First-principles data

monoclinic Ca2NiNbO6 (calcium nickel niobium oxide) (P2_1/m) / PBE+U / lattice parameter a 5.461 Å / lattice constant b 7.764 Å / c 5.635 Å / β angle of the conventional unit cell 90.30 °
hexagonal Gd2O3, +1% biaxial strain in the (0001) plane / PBEsol / lattice parameter a 3.743 Å / c 5.766 Å / density 8.607 g cm⁻³ / nearest-neighbor distance averaged over all atoms 2.313 Å / shortest bond length from O to its first coordination sphere 2.244 Å / d_max from O to its first coordination shell 2.589 Å [observed: unstrained Gd2O3 (phase not stated): density 7.407 g/cm³ (powder, 288 K, printed as relative density)]
hexagonal Laves phase TiFe2 / PBEsol / lattice parameter a 4.635 Å / c 7.628 Å / density 7.469 g cm⁻³ / nearest-neighbor distance averaged over all atoms 2.425 Å [observed: a = 4.796, c = 7.833 Å (diffraction)]
monoclinic ordered Si0.25Ge0.75O2 (C2) / r2SCAN / lattice parameter a 7.045 Å / lattice constant b 7.041 Å / c 7.024 Å / density 3.564 g cm⁻³ / nearest-neighbor distance averaged over all atoms 1.694 Å / β angle of the conventional unit cell 90.01 °
hexagonal CsCrTe2O6 (P6_3mc) / PBE+U / lattice parameter a 5.769 Å / c 13.23 Å
monoclinic Ir2B3 (iridium boride) (C2/m), +1.5% uniaxial strain along [001] / r2SCAN / lattice parameter a 10.42 Å / lattice constant b 3.133 Å / c 6.234 Å / density 13.61 g cm⁻³ / nearest-neighbor distance averaged over all atoms 2.005 Å / shortest bond length from B to its first coordination sphere 1.798 Å
hexagonal ordered Ta0.5Nb0.5N (P-6), -0.8% biaxial strain in the (0001) plane / PBE / lattice parameter a 5.194 Å / c 5.854 Å / density 10.99 g cm⁻³ / nearest-neighbor distance averaged over all atoms 2.086 Å / shortest bond length from Ta to its first coordination sphere 2.158 Å / d_max from Ta to its first coordination shell 2.167 Å
tetragonal Pb2TiSnO6 (lead titanium tin oxide) (P4/mmm), at 8 GPa / PBEsol / lattice parameter a 5.569 Å / c 3.958 Å / density 9.157 g cm⁻³ / nearest-neighbor distance averaged over all atoms 2.110 Å / shortest bond length from O to its first coordination sphere 1.918 Å / d_max from O to its first coordination shell 2.020 Å
orthorhombic LiInOTe (Pmm2), -1.5% biaxial strain in the (001) plane / PBE / lattice parameter a 3.701 Å / lattice constant b 4.076 Å / c 5.823 Å / density 5.015 g cm⁻³ / nearest-neighbor distance averaged over all atoms 2.311 Å / strain perpendicular to the (001) plane 2.663 %
orthorhombic FeCoNi2B2 (iron cobalt nickel boride) (Fmm2) / PBEsol / lattice parameter a 4.160 Å / lattice constant b 7.038 Å / c 6.972 Å / density 8.258 g cm⁻³ / nearest-neighbor distance averaged over all atoms 2.105 Å / shortest bond length from Co to its first coordination sphere 2.122 Å
rhombohedral ordered Mg0.5Zn0.5O (R-3m), -0.75% biaxial strain in the (0001) plane / PBE / lattice parameter a 3.019 Å / c 14.88 Å / density 5.162 g cm⁻³ / nearest-neighbor distance averaged over all atoms 2.127 Å / shortest bond length from Mg to its first coordination sphere 2.115 Å / d_max from Mg to its first coordination shell 2.115 Å
rhombohedral Ti4C3 (titanium carbide) (R3m), +1% uniaxial strain along [0001] / PBEsol / lattice parameter a 3.058 Å / c 29.52 Å / density 4.741 g cm⁻³ / nearest-neighbor distance averaged over all atoms 2.083 Å / shortest bond length from C to its first coordination sphere 2.047 Å / d_max from C to its first coordination shell 2.221 Å
monoclinic Ti4Nb4Si5Ge3 (Pm) / PBEsol / lattice parameter a 8.804 Å / lattice constant b 3.550 Å / c 8.839 Å / density 6.233 g cm⁻³ / nearest-neighbor distance averaged over all atoms 2.572 Å / β angle of the conventional unit cell 117.3 °
tetragonal RuPdZnPb intermetallic (P4mm), -1.6% biaxial strain in the (001) plane / PBEsol / lattice parameter a 3.174 Å / c 6.294 Å / density 12.57 g cm⁻³ / nearest-neighbor distance averaged over all atoms 2.685 Å / shortest bond length from Pd to its first coordination sphere 2.668 Å / d_max from Pd to its first coordination shell 3.443 Å
monoclinic YScSi2O7 (C2) / PBEsol / lattice parameter a 6.690 Å / lattice constant b 8.672 Å / c 4.696 Å / density 3.759 g cm⁻³ / nearest-neighbor distance averaged over all atoms 1.731 Å / β angle of the conventional unit cell 101.6 °
In6PAs4Sb (R3), +1% uniaxial strain along [1-100] / PBE / lattice parameter a 7.650 Å / c 21.60 Å / density 5.230 g cm⁻³ / nearest-neighbor distance averaged over all atoms 2.660 Å / shortest bond length from As to its first coordination sphere 2.678 Å / d_max from As to its first coordination shell 2.710 Å